DFT results

Crystal	Space group	System	Theory	Result	lab value
CsTh3S4	R-3m	-	r2SCAN	crystallographic density Dx 7.41 g/cc; energy relative to the most stable decomposition products -7 meV per atom; cohesive energy 5.80 eV atom⁻¹; total density of states (TDOS) at EF 0.49 per eV per atom	-
MgSb2	P-3m1	-	r2SCAN	magnetic moment 0.00 μ_B/atom	-
perovskite-type LuRh3B	-	-	r2SCAN+rVV10	planar-surface αs 48 %; −Re(ε)/Im(ε) at a wavelength of 633 nm 0.00; reflectance R at λ = 633 nm 53 %; T_vis (daylight, 10 nm thick film) 16 %; reflectivity difference ΔR between polarisations at λ = 633 nm 0 points; avg. imaginary dielectric constant from band-to-band transitions (800–2500 nm) 14.8	-
hexagonal Li3P	P63/mmc	element: Li	r2SCAN	average screening-induced shift of the lithium 1s level 1.21 eV	-
Pb2ThSi2O8	C2/m	-	r2SCAN+rVV10	volume per atom 13.7 A^3/atom	-
NaZn4P3	R-3m	-	r2SCAN, of the electrons alone, at long wavelengths	refractive index 3.134; birefringence Δn 0.460	-
CaPd2Si2	I4/mmm	-	r2SCAN	crystallographic density Dx 5.90 g/cc; energy relative to the most stable decomposition products -47 meV per atom; cohesive energy 4.74 eV atom⁻¹; total density of states (TDOS) at EF 0.51 per eV per atom	-
LiMg2In	P4/mmm	-	r2SCAN	ΔHf -0.18 eV atom⁻¹	-
BaCo2Ge2O7	Cmcm	-	r2SCAN, Reuss's bound at 300 K	r2SCAN Reuss-averaged bulk modulus at 300 K 79.8 GPa	-
CaThH4	P4/mmm	-	r2SCAN	volume per atom 13.3 A^3/atom	-
CsNi3TlSe2	R-3m	-	r2SCAN	volume per atom 26.0 A^3/atom	-
barium borate	R-3c	-	r2SCAN	ΔHf -2.90 eV atom⁻¹	-
NaCaBi	Pnma	-	HSE06+D3	volume per atom 28.3 A^3/atom	-
tantalum triselenide	P2_1/m	-	r2SCAN	magnetic moment 0.00 μ_B/atom	-
Hf2V3Os	P63/mmc	-	r2SCAN, from the optical spectrum	conduction-electron plasma energy 2.71 eV	-
CsNi2Se3	R-3m	-	r2SCAN+rVV10	volume per atom 24.9 A^3/atom	-
Zr2Se3S	R-3m	-	r2SCAN	crystallographic density Dx 4.81 g/cc; cohesive energy 5.27 eV atom⁻¹	-
NaMo2P4H	P21/m	-	r2SCAN+rVV10	magnetic moment 0.00 μ_B/atom	-
Ga2Te11(NH2)2	P1	-	HSE06+D3	calculated bandgap 1.19 eV	-
Tb3AlSi3O12	Ia-3	-	r2SCAN	volume per atom 11.2 A^3/atom	-
Rb2WMo2O10	P212121	-	r2SCAN	static k value 16.4	-
TlInSn2S4	C2/m	-	r2SCAN, of the electrons alone, at long wavelengths	birefringence Δn 0.098; refractive index 3.196	-
TlC2O2	C2/m	-	DD-r2SCANH with spin-orbit coupling	DD-r2SCANH minimum direct gap minus fundamental gap 0.08 eV	-
LiCa2AgAs2	Pmc2_1	-	r2SCAN	CBM effective mass 0.53 m_e	-
SrCu2GeAs	I4mm	-	r2SCAN	r2SCAN resistivity of a square wire of width 8 nm at 300 K 35.9 μΩ cm	-
gallium oxychloride	Pca2_1	-	r2SCAN+D4	ΔHf -1.79 eV atom⁻¹	-
Sr2CuZnSi2	P-6m2	-	PBEsol	minimum directional plasma frequency 0.26 eV; largest plasma energy ħω_p along any direction 4.42 eV; √⟨v_F²⟩ 6.77 10⁵ m/s; bulk resistivity times mean free path, ρ0λ 27.3 10⁻¹⁶ Ω m²; (ρλ)_min (best transport axis) 18.3 10⁻¹⁶ Ω m²; transport spin polarization (negative if minority spins dominate) 0.0 %	-
Sr2O(CN2)	R-3m	-	r2SCAN	magnetic moment 0.00 μ_B/atom	-
TlAs	P21/m	-	r2SCAN	magnetic moment 0.00 μ_B/atom	-
CsScO2	I-42d	-	PBEsol	volume per atom 20.1 A^3/atom	-
KAuS	Cmcm	-	r2SCAN+rVV10	volume per atom 26.3 A^3/atom	volume = 26.89 Å³/atom (diffraction)
BaTaNbO6	Pmc2_1	-	r2SCAN	ΔHf -3.20 eV atom⁻¹	-